DFT-HSE06 gives tetragonal Ga3Ru (P42/mnm) a theoretical direct band gap of 1.24 eV and a theoretical E_g (with SOC) of 0.79 eV.

DFT-r2SCAN gives the (121) surface of ZrPd2Cu (Pmmn) a WF of 4.2 eV.

DFT-r2SCAN gives the (031) surface of W2Mo3Si3 (Ibam) a WF of 4.5 eV.

DFT-HSE06 predicts that monoclinic SrCaMgB2O6 (Cm) has a theoretical direct band gap of 6.33 eV, a crystallographic density D_x of 3.73 g/cm^3 and an energy relative to competing phases of 16 meV/atom.

As measured, In4Se3 (Pnnm) has a band gap of 0.65 eV and a band gap of 0.62 eV (optical measurement). HSEsol gives orthorhombic In4Se3 (tetraindium triselenide) (Pnnm) a theoretical direct band gap of 0.66 eV, a theoretical E_g (with SOC) of 0.63 eV, a crystallographic density D_x of 6.06 g/cm^3 and an energy relative to competing phases of 26 meV/atom.

DFT-HSE06 predicts that tetragonal TaTiFeO6 (P42nm) has a net spin moment of 0.0 Bohr magnetons per atom.

DFT-r2SCAN predicts that antifluorite dicalcium silicide has an average volume per atom of 31 Å³/atom.

DFT-r2SCAN gives Li2NbO3 (Immm) an elongation of the Wulff shape of 1.22, a particle flatness (Wulff model) of 1.09, an area fraction of the dominant facet family in the Wulff shape of 40 %, an average surface energy of the equilibrium crystal shape of 0.958 J m⁻², a formation energy E_f of 5 nm NPs of -2.463 eV atom⁻¹ and an ECS sphericity of 0.87.

r²SCAN+rVV10 gives half-Heusler SnPtZr a bulk modulus of 151 GPa.

DFT-r2SCAN predicts that the (101) tetragonal NbGdNaKO5 surface (P4/nmm) has an E_vac − E_VBM of 4.2 eV.

DFT-r2SCAN predicts that the (10-14) rhombohedral Al3ZnZr2 surface (R-3m) has a γ_surf of 1.9 J m⁻².

DFT-HSE06 predicts that orthorhombic Sr3GeS4 (Pmn21) has a theoretical direct band gap of 2.77 eV and a theoretical E_g (with SOC) of 2.76 eV.

r²SCAN+rVV10 gives CdZnSb2 (P212121) an average volume per atom of 26 Å³/atom.

As measured, CuLaPbS3 (orthorhombic) has a density of 6.341 g/cm³ (single crystal, calculated from X-ray cell). DFT-r2SCAN predicts that orthorhombic CuLaPbS3 (Pnma) has a crystallographic density D_x of 6.27 g/cm^3, an energy relative to competing phases of 17 meV/atom and a cohesive energy of 4.59 eV atom⁻¹.

HSEsol gives monoclinic Sn16Mg16SbAs16P15 (C2) an enthalpy of formation of -0.4 eV atom⁻¹.

r²SCAN+rVV10, against HSE06's band edges predicts that an interstitial silver atom (Ag(i)) in monoclinic SnGeTe2 (Pm) has a donor transition level below the conduction band minimum of 0.08 eV, an acceptor level above the VBM of 0.17 eV and an energy separation between the deepest defect level and the nearest band edge of 0.08 eV.

r²SCAN+rVV10 predicts that tetragonal Ca2Sr2As2O (I4/mmm) has a G-modulus of 44 GPa and a Young's modulus (Y) of 106 GPa.

G0W0 from r²SCAN predicts that InSiS3 (P-31m) has a theoretical G0W0 band gap of 2.27 eV.

RPBE gives C14 Laves phase Cu3Mg2Si a hydrogen adsorption energy calculated with the RPBE functional of -0.16 eV.

DFT-r2SCAN gives the (120) orthorhombic Nb3Ho2Si4 surface (Pnma) a γ_surf of 2.1 J m⁻².

DD-RSH-CAM gives δ′-strontium metasilicate a theoretical electronic band gap from the dielectric-dependent range-separated hybrid DD-RSH-CAM of 8.83 eV.

DFT-r2SCAN gives trigonal IrAl2O6 (P321) a theoretical direct band gap of 0.72 eV.

DFT-r2SCAN predicts that the (101) monoclinic CdAg2GeTe2Se2 surface (C2) has a γ_surf of 0.3 J m⁻².

the study of doping limits (r²SCAN, against HSE06's band edges) predicts that tetragonal ZnSrAsF (P4/nmm) has an n-type doping limit below the conduction band minimum of 0.26 eV, a p-type pinning level E_pin − E_VBM of -0.77 eV and a higher of the two doping limits, each measured into the gap from its band edge of 0.26 eV.